DFT results

Q: What does r2SCAN+rVV10 give for ordered Sn<sub>0.5</sub>Ge<sub>0.5</sub>S<sub>0.5</sub>Te<sub>0.5</sub> (space group Pm) (-1.5% [010] uniaxial strain)?
A: The cell volume per atom is 26.5 Å3/atom.

Q: What does MACE-MPA-0 (machine-learned potential) give for Lu4AuCu2Ga (space group R-3m)?
A: The cell volume per atom is 20.8 Å3/atom.

Q: What does SevenNet-l3i5 (machine-learned potential) give for Mg<sub>7</sub>PbS<sub>6</sub>Se<sub>2</sub> (space group P3m1)?
A: The cell volume per atom is 25.4 Å3/atom.

Task: estimate the SevenNet-l3i5 (machine-learned potential) result for Sr2Cu2CoO2Se2 (space group I4/mmm).
Answer: cell volume per atom 17.1 Å3/atom
Experimentally, it has a volume of 16.72 Å³/atom (298 K, diffraction).

Task: estimate the r2SCAN+D3(BJ)-ATM result for Nb8Cu (space group I4/mmm).
Answer: cell volume per atom 17.2 Å3/atom

Task: estimate the r²SCAN result for reidite (ZrSiO4) (space group I41/a).
Answer: cell volume per atom 9.9 Å3/atom
In the lab, it shows a volume of 10.09 Å³/atom (diffraction).

Task: estimate the rev-vdW-DF2 result for ordered Sc<sub>2</sub>S<sub>1.5</sub>Te<sub>1.5</sub> (space group Cm).
Answer: cell volume per atom 25.1 Å3/atom

Q: What does GGA-PBEsol give for ordered Pd<sub>2</sub>Al<sub>1.5</sub>Ga<sub>1.5</sub> (space group Pm) (ordering with Pm symmetry, 50% of pairs unlike)?
A: The cell volume per atom is 15.9 Å3/atom.